{"compound": "K2TlVSe4", "space_group": "I-42m", "system": "+2% [001] uniaxial strain", "method": "HSE", "V/N [Å^3/atom]": 32}
{"compound": "AgBiF4", "space_group": "P4/mmm", "method": "TPSSh", "computed Eg [eV]": 3.1}
{"compound": "Ta2Mo2S7Se", "space_group": "P3m1", "method": "rev-vdW-DF2", "D(E) averaged from about 0.4 eV below to about 0.4 eV above EF [states/eV per atom]": 0.496}
{"compound": "RbSr2TaO5", "space_group": "Immm", "method": "r²SCAN", "V/N [Å^3/atom]": 16}
{"compound": "Sr6AsN", "space_group": "C2/m", "system": "-3% uniaxial strain along [100]", "method": "HSE", "remark": "without LO-TO splitting", "highest-frequency Γ mode without LO–TO splitting [1/cm]": 280}
{"compound": "Al4AsS3", "space_group": "I4/mmm", "system": "+3.6% strain along the [001] axis, no transverse cell relaxation", "method": "r²SCAN", "D(E) averaged from about 0.2 eV below to about 0.2 eV above EF [states/eV per atom]": 0.312, "strain energy per atom [meV atom⁻¹]": 8.525, "uniaxial tensile stress (negative in compression) [GPa]": 4.003}
{"compound": "rock-salt ZrN", "space_group": "Fm-3m", "system": "+6.75% shear strain between [001] and [110]", "method": "HSE", "remark": "without LO-TO splitting", "highest-frequency Γ mode without LO–TO splitting [1/cm]": 514}
{"compound": "Ta2RuN", "space_group": "P-6m2", "method": "PBEsol+DMFT", "largest long-lived d-shell local moment in the paramagnetic state [μ_B]": 0.126, "largest instantaneous d-shell moment m_inst [μ_B]": 1.550, "quasiparticle mass renormalisation": 1.059}
{"compound": "arsenopyrite iron arsenic sulfide", "system": "3 GPa", "experiment": "FeAsS (P21/c) at ambient pressure: volume = 14.62 Å³/atom (diffraction)", "method": "PET-OMAD-S (machine-learned potential)", "V/N [Å^3/atom]": 14}
{"compound": "Cd2ZnTe3", "space_group": "P3m1", "method": "HSE", "V/N [Å^3/atom]": 33}
{"compound": "LuPd2Ag", "space_group": "P4/mmm", "system": "with the lattice vectors of ScPd2Ag", "method": "AM05", "D(E) averaged from about 0.2 eV below to about 0.2 eV above EF [states/eV per atom]": 0.425, "mean Fermi velocity ⟨vF⟩ [10⁵ m/s]": 2.639}
{"compound": "ordered Cd0.5Zn0.5Te", "space_group": "P3m1", "method": "vdW-DF-C09", "enthalpy of formation [eV atom⁻¹]": -0.3}